* monoclinic Ga₂SSe₂ (No. 8): PBEsol harmonic average of the effective mass of holes over crystal directions 0.753 mₑ, GH 21.41 GPa, Young's modulus (Voigt–Reuss–Hill average) 52.99 GPa, Poisson's ratio (Voigt–Reuss–Hill average) 0.237, speed of sound (longitudinal, polycrystalline) 3.635 km s⁻¹
* In4AsN2P (Cm): N12 mean atomic volume 20 Å³ per atom
* tetragonal Au₂Si₂Sr (No. 139): PET-OMat-S (machine-learned potential) mean atomic volume 20 Å³ per atom; vs experimental value: volume 19.36 Å³/atom (diffraction)
* InAl6P6As (R3m): PET-MAD-S 1.6 (machine-learned potential) (remark: without LO-TO splitting) ω_max(Γ) 476 cm⁻¹
* tetragonal C₅Mn₄ (No. 87): r2SCAN+SOC magnetic moment per atom 0.8 μ_B/atom
* monoclinic LuNbSe₄ (No. 15): r2SCAN average Se-site bond length (first coordination sphere) 2.539 angstrom
* monoclinic AgAuZn₈ (No. 10): SevenNet-l3i5 (machine-learned potential) ΔEf -0.1 eV atom⁻¹
* orthorhombic B₃V₂ (No. 63), ε_biax = -1% in the (001) plane: HSE06 DOS within ~0.2 eV of EF 0.287 states/eV per atom, ΔE vs. the undeformed cell 3.831 meV atom⁻¹, average in-plane stress (tensile positive) -7.754 GPa
* trigonal As₂BaPd₂Sr (No. 164): MACE-MPA-0 (machine-learned potential) frequency of the lowest Γ-point optical mode (negative values denote imaginary frequencies) 60.24 cm⁻¹
* orthorhombic Ba₃Ni₄Pt₄Sr (No. 25): MACE-MPA-0 (machine-learned potential) polycrystalline shear wave velocity 1.691 km s⁻¹, elastic-constant Debye temperature TD 207.8 K
* triclinic NiPtV₁₀ (No. 2): PBEsol (remark: doubtful: the cell and its end members may not have kept one structure) enthalpy of mixing ΔH_mix from the C2/m end members V₅Pt and V₅Ni -1.411 meV atom⁻¹
* Sn4GeSe5 (I4): PBEsol mean atomic volume 26 Å³ per atom